[GGA-PBEsol] CuWO3F2 (space group P21/m), at 4 GPa: cell volume per atom = 12 Å^3/atom
[r²SCAN] W2Zr3N5 (space group P-6m2): cell volume per atom = 11 Å^3/atom
[HSEsol] MgZr2Pt9 (space group P4/mmm): cell volume per atom = 15 Å^3/atom
[GGA-PBEsol] LiHg2TlS4 (space group I-42m): cell volume per atom = 24 Å^3/atom
[r²SCAN] Pb4SSe2Te (space group F222): cell volume per atom = 30 Å^3/atom
[TM] ZnNaK2F6 (space group I4/m) (remark: doubtful): cell volume per atom = 14 Å^3/atom
[r²SCAN+D3(BJ)] Mo3NbS8 (space group Imm2): cell volume per atom = 18 Å^3/atom
[PET-OMat-S (machine-learned potential)] Hf3Pd (space group Pm-3n): cell volume per atom = 20 Å^3/atom
[PET-MAD-S 1.6 (machine-learned potential)] Au2GeSe3 (space group P31m): cell volume per atom = 26 Å^3/atom
[GGA-PBEsol] HfTiAsP (space group P63mc): cell volume per atom = 17 Å^3/atom
[HSE12s] silver aluminum sulfide (AgAlS2) (space group Pna2_1), +1.5% [001] uniaxial strain: cell volume per atom = 22 Å^3/atom [measured: unstrained AgAlS2 (P3m1): volume 18.14 Å³/atom (diffraction)]
[GGA-PBEsol] Fr3Cs2AgSbP (space group R3m): cell volume per atom = 41 Å^3/atom
[r²SCAN] PdMn2Hf3 (space group P4/mmm), biaxially strained by -1% in the (110) plane: cell volume per atom = 16 Å^3/atom
[r²SCAN] PtAuSe2 (space group P2/m): cell volume per atom = 22 Å^3/atom
[rVV10] C2Cl4N3P (space group Cmcm), biaxially strained by +0.5% in the (001) plane: cell volume per atom = 19 Å^3/atom
[optB86b-vdW] NbRu5NiAl5 (space group I-4m2): cell volume per atom = 14 Å^3/atom
[HSE] Bi2CN2O2 (space group P-3m1), biaxially strained by +2.4% in the (10-10) plane: cell volume per atom = 16 Å^3/atom
[PET-OMat-S (machine-learned potential)] Ni3CoGe2 (space group P4mm), biaxially strained by +0.8% in the (001) plane: cell volume per atom = 12 Å^3/atom
[rev-vdW-DF2] Al6Se5S (space group P3m1): cell volume per atom = 25 Å^3/atom
[r²SCAN] Ca2MnO3 (space group Immm), +1.2% uniaxial strain along [010]: cell volume per atom = 13 Å^3/atom
[MACE-MPA-0 (machine-learned potential)] FeAu2Ag6 (space group C2/m): cell volume per atom = 17 Å^3/atom
[MACE-MPA-0 (machine-learned potential)] Zn2CoIr (space group P4/mmm) (remark: doubtful: it relaxed to a cell whose proportions differ from the given one's by over 8%): cell volume per atom = 13 Å^3/atom
[GGA-PBEsol] barium nickelate (BaNiO3) (space group P6_3mc), biaxially strained by -1% in the (10-10) plane: cell volume per atom = 13 Å^3/atom [measured: unstrained BaNiO3 (P63mc): volume 13.20 Å³/atom (diffraction)]
[r²SCAN] PdCo2GeSi2 (space group P4/mmm), P = 3 GPa: cell volume per atom = 12 Å^3/atom